First-principles data

ZnTe (zinc telluride) (P42/mnm)
functional: DFT-HSE06
computed minimum direct band gap: 2.242 eV
lab value: ZnTe (F-43m): band gap 2.39 eV (2 K)

Ge1 O8 Sn3 (P-4m2), at 10 GPa
functional: DFT-PBEsol
computed minimum direct band gap: 2.143 eV

Cs1 F6 Li1 Pb1 (P312)
functional: optB88-vdW
computed minimum direct band gap: 3.547 eV

B2 C2 Sr1 (I4/mcm)
functional: HLE17
computed minimum direct band gap: 1.248 eV

LuTlS2 (R-3m)
functional: DFT (LDA)
computed minimum direct band gap: 2.170 eV

As2 Ga5 P3 (R3m)
functional: MN15-L
computed minimum direct band gap: 2.028 eV
lab value: GaP0.6As0.4 (alloy, F-43m): smallest direct gap 2.16 eV (polycrystal, 1e+17 carriers per cm³, 300 K, electroreflectance)

Pb5 S1 Se3 Te1 (R3m)
functional: PBE0-1/3
computed minimum direct band gap: 1.716 eV

Cu2O3 (Fdd2)
functional: DFT-HSE06
computed minimum direct band gap: 1.446 eV